First-principles data

TlCaFeCl5 (space group No. 15)
functional: r2SCAN+U+rVV10 shifted to the HSE06 gap
optical absorption edge at 1 μm⁻¹ (direct transitions only): 4.07 eV
calculated absorption onset energy minus bandgap: 0.39 eV
optical absorption edge at 10 μm⁻¹ (direct transitions only): 5.81 eV
coefficient of direct absorption for 589 nm light: 0.00 per μm
photovoltaic efficiency limit of a 0.5 μm film from direct optical transitions: 0.0 %

Na4(SeO4)2·3H2O (space group Fdd2)
functional: DFT (r2SCAN)
band gap pressure coefficient: 51.3 meV/GPa
calculated derivative of the band gap with respect to ln V: -1.70 eV
calculated volume deformation potential of the minimum direct band gap: -1.68 eV
bulk modulus B: 33.2 GPa

RbOsO3 (space group No. 194)
functional: DFT (r2SCAN)
mh* (ab plane): 12 m0
effective hole mass along the crystallographic c axis: 0.53 m0

Sr3Ga2Si (space group No. 62)
functional: DFT (r2SCAN)
Ga 4s orbital occupancy per atom: 1.5
Ga 4s-band center vs. EF (occupied states): -5.72 eV
Ga 4p orbital occupancy per atom: 3.0
Ga 4p-band center vs. EF (occupied states): -1.42 eV
Si 3p orbital occupancy per atom: 3.3
Si 3p-band center vs. EF (occupied states): -2.61 eV

CaAg3 (space group No. 166)
functional: DFT (r2SCAN)
plasma energy ħω_p: 4.70 eV
vF,rms: 6.96 ×10⁵ m/s
electrical resistivity times electron MFP: 16.8 ×10⁻¹⁶ Ω m²
lowest Drude plasma frequency: 4.53 eV
largest intraband plasma frequency: 5.02 eV
ρλ along the most favorable axis: 15.2 ×10⁻¹⁶ Ω m²

CsNiCl3 (space group No. 194)
functional: r2SCAN+U+rVV10 shifted to the HSE06 gap
ordinary refractive index at 589 nm: 1.80
n (E ∥ c, λ = 589 nm): 1.83
lab value: refractive index = 1.711 (at 589 nm, in the basal plane, grain immersion in white light), refractive index = 1.812 (at 589 nm, along c, grain immersion in white light)

RhZn2Al (space group No. 139)
functional: DFT (r2SCAN)
distance between the nearest rhodium and aluminum atoms: 2.57 Å
first-neighbor distance r(Zn–Zn): 2.57 Å

Sr2PbI6 (space group C2/m)
functional: r2SCAN+rVV10
valence band DOS mass: 2.3 m0
VB effective density of states at room temperature: 8.7e+19 cm^-3
valence-band separation Ev1 − Ev2: 0.32 eV

Mn3TeS8 (space group R-3m)
functional: r2SCAN+rVV10
remark: metallic, and in good metals electrons carry most of the heat
B/G: 1.77
longitudinal sound velocity vL: 4.21 km s⁻¹
transverse acoustic velocity: 2.39 km s⁻¹
vm: 2.66 km s⁻¹
Debye temperature: 292 K
κL,min: 0.68 W m-1 K-1

Zr2Rh3Al (space group P63/mmc)
functional: DFT (r2SCAN)
ε2^inter(3 eV): 20
ε2^inter(5 eV): 9.3

Rb2Ba3Cu2Sb2S10 (space group No. 12)
functional: r2SCAN+rVV10
Cu NQCC (absolute value): 13.2 MHz
highest nuclear quadrupole resonance frequency of copper: 7.29 MHz
Vzz(Sb): -27.2 ×10²¹ V/m²
quadrupole asymmetry parameter for antimony: 0.05
Sb NQCC (absolute value): 358 MHz
highest nuclear quadrupole resonance frequency of antimony: 107 MHz

CsDyZnS3 (space group No. 63)
functional: r2SCAN+rVV10
ΔHf: -1.80 eV atom⁻¹